Simulation summary

According to DD-RSH-CAM with spin-orbit coupling, NaAg4F5 (No. 87) has a calculated band gap of 3.21 eV. According to HSE06, PbSn(BO3)2 (No. 148) has a calculated band gap of 4.91 eV. According to HSE06+D3, Ag2HgGeTe3Se (No. 8) has a calculated band gap of 0.61 eV. At the GW (G0W0@HSE06) level, ordered Hg0.5Cd0.5Te0.5S0.5 (No. 160) (start: HSE06) shows a calculated band gap of 0.50 eV. At the optB86b-vdW level, monoclinic niobium(IV) telluride (No. 12) shows a calculated band gap of 0.00 eV. When it is measured, the band gap is 0 eV (a metal, no gap). At the r²SCAN level, beta-anhydrous magnesium sulfate shows a calculated band gap of 6.67 eV. At the HSE06 level, ZrSeS (No. 156) shows a calculated band gap of 1.35 eV. Measurements on ZrSeS (P-3m1) find a band gap of 1.46 eV (single crystal, n-type, approximate). At the HSE06 level, AgW2SbO8 (No. 12) shows a calculated band gap of 3.26 eV. According to HSE06, Ag2ZnSnSeS3 (No. 8) has a calculated band gap of 1.13 eV. According to HSE06, Cu2CdGeSeS3 (No. 31) has a calculated band gap of 1.46 eV. According to HSE06, ordered MgSe0.8S0.2 (No. 71) has a calculated band gap of 2.71 eV. According to HSE06, Ba3MoO6 (R-3) has a calculated band gap of 3.78 eV. At the HSE06 level, Cd2Te3O9 (No. 14) shows a calculated band gap of 3.56 eV. According to HSE06, Mg2CdTeSe2 (No. 186) has a calculated band gap of 1.88 eV. According to HSE06, chalcopyrite MgSnAs2 (No. 122) has a calculated band gap of 1.24 eV. At the HSE06 level, Ba9Sn3O2 (P-3m1) shows a calculated band gap of 0.00 eV. According to r²SCAN+rVV10, HgTi6N4 (No. 63) has a calculated band gap of 0.00 eV. At the HSEsol level, wurtzite beryllium monoxide shows a calculated band gap of 9.68 eV. In experiments on it, the band gap is 10.6 eV (wurtzite). At the G0W0 with spin-orbit coupling level, SrPtTeO6 (No. 149) shows a calculated band gap of 4.47 eV. According to HSE06, NaTlO2 (No. 166) has a calculated band gap of 1.84 eV. According to evGW0, GaAlN2 (P3m1) has a calculated band gap of 4.92 eV. According to r²SCAN+rVV10, HfTiSe4 (P2/m) (remark: without spin-orbit coupling) has a calculated band gap of 0.06 eV. According to r²SCAN, BaPd2Sb2 (No. 129) has a calculated band gap of 0.00 eV. According to HSE06, Zn3Ga2Se6 (No. 156) has a calculated band gap of 0.00 eV. At the r²SCANh level, Bi3InTa4O16 (No. 3) shows a calculated band gap of 4.05 eV. At the r²SCAN level, PrHfPd6 (No. 123) (remark: 4f levels left out) shows a calculated band gap of 0.00 eV. According to HSE06, ZrSn4O10 (No. 2) has a calculated band gap of 3.60 eV. According to HSE06, C5H3NI2 (No. 42) has a calculated band gap of 3.87 eV. At the HSE06 level, Ag2PbO2 (C2/c) shows a calculated band gap of 2.13 eV. According to r²SCAN, MnHf15O32 (No. 1) has a calculated band gap of 2.38 eV. At the HSE06 level, LuSc2N3 (Immm) shows a calculated band gap of 0.85 eV. According to r²SCAN, BaPbTi2O6 (No. 38) has a calculated band gap of 2.29 eV.